First-principles data

| formula | symmetry | functional | remark | result | experiment |
|---|---|---|---|---|---|
| Cu2InVS4 | P2, no. 3 | hybrid DFT (HSE06) | - | calculated direct band gap 2.17 eV | - |
| ScAl$_2$CON | No. 166 | hybrid DFT (HSE06) | - | calculated direct band gap 1.92 eV | - |
| Na2Te7 | R-3 | hybrid DFT (HSE06) | - | calculated direct band gap 0.68 eV; calculated electronic band gap E$_g$ with SOC included 0.56 eV | - |
| Na$_9$Sm$_6$NbO$_{16}$ | No. 10 | hybrid DFT (HSE06) | 4f levels left out | calculated direct band gap 5.33 eV | - |
| LiOH·2H$_2$O | No. 1 | r²SCAN+rVV10 | - | calculated direct band gap 5.59 eV | - |
| CH$_3$PBr$_2$ | No. 8 | hybrid DFT (HSE06) | - | calculated direct band gap 4.16 eV | - |
| magnesium hydride | No. 224 | hybrid DFT (HSE06) | - | calculated direct band gap 5.82 eV | - |
| CoV$_2$O$_5$ | No. 15 | r²SCAN+U | - | calculated direct band gap 1.09 eV | - |
| Tl$_2$SiXeF$_6$ | No. 139 | hybrid DFT (HSE06) | - | calculated direct band gap 5.71 eV | - |
| Na$_4$TlF$_5$ | No. 166 | hybrid DFT (HSE06) | - | calculated direct band gap 3.02 eV | - |
| TlAl$_2$AsO$_6$ | No. 147 | r²SCAN+rVV10 | - | calculated direct band gap 1.89 eV | - |
| Zn$_2$(BO$_3$)(OH) | No. 4 | hybrid DFT (HSE06) | - | calculated direct band gap 5.14 eV | band gap 5.33 eV (powder, 295 K, diffuse reflectance) |